DFT results

## MgB2 (space group I41/amd, #141)
r2SCAN meta-GGA results
bulk modulus B_0: 160 GPa
experimental value: MgB2 (hexagonal MgB2 (AlB2 type), P6/mmm): bulk modulus = 155 GPa (powder, 300 K, synchrotron x-ray diffraction in diamond anvil cell)

## BaMg2N2 (space group P-3m1, #164), nonmagnetic calculation
r2SCAN meta-GGA results
mass per unit volume: 4.52 g/cc
E_coh: 3.75 eV atom⁻¹

## Ca(OH)2 (space group Pmn21)
r2SCAN+rVV10 results
formation energy per atom: -2.02 eV atom⁻¹
experimental value: Ca(OH)2 (portlandite, P-3m1): formation enthalpy = -986.09 kJ/mol (298 K)

## PbB26O40 (space group C2, #5)
HSE06 hybrid DFT results
average volume per atom: 10.1 Å³ per atom

## HfMo2 (space group P63/mmc, #194)
r2SCAN meta-GGA results
formation energy per atom: -0.14 eV atom⁻¹
experimental value: HfMo2 (Fd-3m): formation enthalpy = -19.2 kJ/mol (powder, high-temperature direct synthesis calorimetry)

## Sr2HoOsO6 (space group I4/m, #87)
r2SCAN meta-GGA results
average volume per atom: 13.7 Å³ per atom

## Mn3NiZnGa (space group Immm)
r2SCAN meta-GGA results
magnetic moment per atom: 2.02 μ_B/atom

## CaBeF4 (space group I41/amd, #141)
r2SCAN meta-GGA results
r2SCAN high-frequency relative permittivity: 2.02

## Cs2LiScCl6 (space group Fm-3m, #225)
PBE0 results
formation energy per atom: -2.24 eV atom⁻¹

## K2HfI6 (space group I4/m, #87)
vdW-DF-cx results
mass per unit volume: 4.70 g/cc
E_compound − E_competing phases: 9 meV atom⁻¹

## α-ZrNI (space group Pmmn, #59)
HSE06 hybrid DFT results
calculated E_g (direct): 2.19 eV

## Cu6TaNbSe8 (space group F-43m, #216)
r2SCAN meta-GGA results
magnetic moment per atom: 0.00 μ_B/atom

## Na2PdS6 (space group I4/m, #87)
r2SCAN+rVV10 results
average volume per atom: 21.9 Å³ per atom

## PbSb2O6 (space group P-31m, #162)
HSE06 hybrid DFT results
formation energy per atom: -1.40 eV atom⁻¹

## CaAlSi (space group I41md)
r2SCAN meta-GGA results
magnetic moment per atom: 0.00 μ_B/atom

## AgAu2I3 (space group P-421m)
r2SCAN+rVV10 results
formation energy per atom: -0.10 eV atom⁻¹